DFT results

tetragonal Sc2InN3 (I4/mmm, No. 139) / SevenNet-0 (machine-learned potential) / cell volume per atom 12.0 Å³ per atom
rhombohedral RuCu (R-3m, No. 166) / PBE / cell volume per atom 13.2 Å³ per atom
Sr2S3 (I41md) / PET-OMat-S+D3(BJ) (machine-learned potential) / cell volume per atom 24.3 Å³ per atom
hexagonal diamond Sn (P63/mmc) / PBE / cell volume per atom 37.2 Å³ per atom; vs observed: Sn (I41/amd): volume = 27.06 Å³/atom (298 K, diffraction)
FeSi-type PtAl / SevenNet-0 (machine-learned potential) / cell volume per atom 14.9 Å³ per atom
WC-type NbN (P-6m2, No. 187) / PBE / cell volume per atom 10.9 Å³ per atom; vs observed: volume = 10.44 Å³/atom (diffraction)
B1 HfC / PET-MAD-S 1.6 (machine-learned potential) / cell volume per atom 12.5 Å³ per atom
tetragonal TaAs (I41md, No. 109) / r2SCAN / cell volume per atom 17.4 Å³ per atom
Ge5C3 (P-43m) / LDA / cell volume per atom 14.3 Å³ per atom
zinc-blende ZnO / PBEsol / cell volume per atom 11.8 Å³ per atom; vs observed: ZnO (P63mc): volume = 11.90 Å³/atom (293 K, diffraction)
hexagonal CoFe (P-6m2, No. 187) / MEAM (force field) / cell volume per atom 11.4 Å³ per atom; vs observed: CoFe (Pm-3m): volume = 11.66 Å³/atom (diffraction)
B2 YIn (Pm-3m) / PBEsol / cell volume per atom 25.4 Å³ per atom; vs observed: volume = 27.65 Å³/atom (diffraction)
Cd2BiSbGa2S8 (C2) / PBE / cell volume per atom 26.8 Å³ per atom
cubic Al3GaSb4 (P-43m, No. 215) / PBE+D4 / cell volume per atom 29.1 Å³ per atom
Sn4S5Se3 (P3m1) / PBE+D3(BJ) / cell volume per atom 23.7 Å³ per atom
orthorhombic TiNbSi4 (F222, No. 22) / SevenNet-l3i5 (machine-learned potential) / cell volume per atom 14.5 Å³ per atom